Simulation summary

Q: What does GW (G0W0@PBE) give for zinc-blende silver monochloride?
A: The calculated smallest direct gap is 2.816 eV.
As measured, AgCl (phase not stated) has a smallest direct gap of 5.46 eV (4.2 K, exciton peak plus binding energy, optical absorption).

Task: estimate the HSE06@PBE result for zinc-blende GaAs (F-43m) (+2% biaxial strain in the (110) plane).
Answer: calculated smallest direct gap 0.827 eV
Measurements on unstrained GaAs (F-43m) find a band gap of 1.42 eV (300 K, bulk).

Task: estimate the HSE result for the scandium indium nitride ScInN2 (R-3m, rhombohedral) (+1% equibiaxial strain in (0001)).
Answer: calculated smallest direct gap 2.627 eV

Q: What does HSE give for Hg2ZnS2Se (P3m1, trigonal) (at the lattice parameters of Cd2ZnS2Se)?
A: The calculated smallest direct gap is 0.494 eV.

Task: estimate the HSE06@PBE result for the indium gallium selenide InGaSe2 (P3m1, trigonal) (+1.5% biaxial (0001) strain at constant perpendicular cell length).
Answer: calculated smallest direct gap 0.915 eV

Task: estimate the r2SCAN+D3(BJ) result for Hg2TeO3 (Pma2) (at 2 GPa).
Answer: calculated smallest direct gap 2.373 eV

Q: What does LDA give for GaAl3AsSb3 (Cm, monoclinic) (-2% equibiaxial strain in (100))?
A: The calculated smallest direct gap is 0.615 eV.

Q: What does LDA give for ilmenite-type NaNbO3 (R-3)?
A: The calculated smallest direct gap is 4.111 eV.
As measured, NaNbO3 (Pbcm) has a smallest direct gap of 4.45 eV (295 K, spectroscopic ellipsometry).

Task: estimate the LDA result for the cesium thallium fluoride CsTlF3 (Fm-3m, cubic) (+2% biaxial (001) strain at constant perpendicular cell length).
Answer: calculated smallest direct gap 2.373 eV

Q: What does HSE06@PBE give for LiSbTe2 (R-3m, rhombohedral) (-1% equibiaxial strain in (0001))?
A: The calculated smallest direct gap is 1.183 eV.

Q: What does TPSS give for the potassium zinc phosphide K4ZnP2 (C222_1, orthorhombic) (+1.5% equibiaxial strain in (001))?
A: The calculated smallest direct gap is 1.307 eV.

Q: What does PBE+D3(BJ) give for gallium monophosphide?
A: The calculated smallest direct gap is 1.724 eV.
In experiments on GaP (F-43m), the smallest direct gap is 2.88 eV (0 K).

Task: estimate the SCAN result for Al3NPAs (Imm2).
Answer: calculated smallest direct gap 0.804 eV

Q: What does HSE06@PBE give for Ruddlesden-Popper barium orthoplumbate (shear strain of +3.6% between the [001] and [110] directions)?
A: The calculated smallest direct gap is 2.828 eV.

Q: What does PBE0 give for α-cristobalite silicon(IV) oxide?
A: The calculated smallest direct gap is 8.136 eV.
Measurements on SiO2 (P42/mnm) find an optical gap of 8.75 eV (single crystal, 290 K, optical absorption threshold).

Task: estimate the r²SCAN result for hexagonal-diamond germanium (P6_3/mmc, hexagonal) (remark: doubtful: the gap is so narrow that the bands may be crossed or inverted).
Answer: calculated smallest direct gap 0.105 eV

Q: What does LDA give for GeSiO4 (F-43m)?
A: The calculated smallest direct gap is 4.148 eV.

Task: estimate the GGA-PBE result for ScInAl2N4 (P3m1).
Answer: calculated smallest direct gap 1.600 eV

Q: What does GW (G0W0@LDA) give for zirconium(IV) oxide (P4_2/nmc, tetragonal)?
A: The calculated smallest direct gap is 5.855 eV.
In the lab, ZrO2 (tetragonal, P42/nmc) shows a smallest direct gap of 5.87 eV (film, nanostructure, 5 nm layers in Al2O3 nanolaminate, Al2O3 absorption subtracted, optical transmission and reflection).

Q: What does HSE give for lanthanum orthotantalate (P-4m2, tetragonal) (at the lattice parameters of YTaO4)?
A: The calculated smallest direct gap is 3.179 eV.

Q: What does GGA-PBEsol give for HfZrC2O8 (I-4m2, tetragonal) (at a pressure of 1.5 GPa)?
A: The calculated smallest direct gap is 4.658 eV.

Task: estimate the HSE06@PBE result for InAlPSb (Pmm2, orthorhombic).
Answer: calculated smallest direct gap 0.862 eV

Q: What does GGA-PBEsol give for the copper indium telluride CuIn5Te8 (C2, monoclinic)?
A: The calculated smallest direct gap is 0.149 eV.
In experiments on CuIn5Te8 (alloy, I-42m), the band gap is 0.94 eV (UV-vis absorption).

Task: estimate the GGA-PBE result for HfTiZr2O8 (I-42m).
Answer: calculated smallest direct gap 3.520 eV